DFT results

Compound  Symmetry  Method  Atomic volume [Å³/atom]  experiment
LiDyS2  P-3m1, No. 164  vdW-DF3-opt2  20.2  -
LuAgSe2  R3m, No. 160  r2SCAN  26.4  -
BaHfN2  P4/nmm, No. 129  r2SCAN  17.9  -
Pb2YSbO6  C2/c, No. 15  PBE  14.9  volume 14.33 Å³/atom (300 K, diffraction)
Fe2ScOsO8  Cmmm  r2SCAN+U  11.0  -
SrAcInO4  C2/m, No. 12  r2SCAN  16.0  -
ZrOsB  P-62m  r2SCAN  13.4  -
LiF  Immm  r2SCAN+rVV10  9.4  LiF (Fm-3m): volume 8.17 Å³/atom (diffraction)
NaAuSb  P63mc, No. 186  r2SCAN+rVV10  22.2  -
RbIrF8  C2  r2SCAN  15.7  -
SrMgS2  P63mc, No. 186  r2SCAN+rVV10  25.6  -
(NH4)2ReCl6  Fm-3m  r2SCAN+rVV10  13.7  -
GeTe2  Ibam, No. 72  r2SCAN+rVV10  34.6  -
CrPt2AuZn2  P4mm  PBE  15.1  -
TiOF2  Amm2, No. 38  r2SCAN+U  15.2  -
Ag5Te2S  Fmmm, No. 69  PBE  23.9  -